Calculated properties

With AM05, we obtain for FeB4 in Immm a cell volume per atom of 7.1 Å3/atom. Experiment gives FeB4 (Pnnm) a volume of 7.28 Å³/atom (diffraction).

With PBEsol, we obtain for Zr2Ni2GeSi in P4mm (constrained to the Nb2Ni2GeSi lattice) a density of states within about 0.2 eV of the Fermi energy of 0.573 states/eV per atom, a direction-averaged Drude plasma frequency of 3.033 eV, an ωp (basal plane) of 2.993 eV, a Drude ħω_p (c-axis component) of 3.110 eV, a mean ρ0 × λ over crystal directions of 17.36 10⁻¹⁶ Ω m² and a basal-plane ρλ of 17.31 10⁻¹⁶ Ω m².

Calculations on ZrIr2Cu in P4/mmm with r2SCAN+rVV10 yield a formation energy from the elements of -0.59 eV atom⁻¹.

Calculations on Pt8Ni2ZnHg in I4/mmm with PBEsol yield a density of states within about 0.4 eV of the Fermi energy of 1.005 states/eV per atom, a spin polarization around the Fermi energy of -19.64 %, a G_VRH of 74.79 GPa, a VRH Young's modulus of 203.3 GPa, a highest Gamma-point phonon wavenumber of the calculated cell of 247.6 cm-1 and a largest local magnetic moment (spin contribution) of 0.789 μ_B.

With GFN1-xTB (tight binding), we obtain for GeSi3 in R-3 a cell volume per atom of 20.8 Å3/atom.

With PBEsol on HSE06 bands + SOC, we obtain for KAu in Fm-3m a μn (directional avg., T = 300 K) of 65.06 cm² V⁻¹ s⁻¹.

With HISS+SOC, we obtain for TaNO in C2/m (-1.5% uniaxial deformation along [001]) a theoretical band gap of 4.04 eV. In the lab, unstrained TaNO (C2/m) shows an optical gap of 2.15 eV (roughly, at an unstated temperature).

With r²SCAN, we obtain for Li2HgS2 in I4/mmm a formation energy from the elements of -0.91 eV atom⁻¹.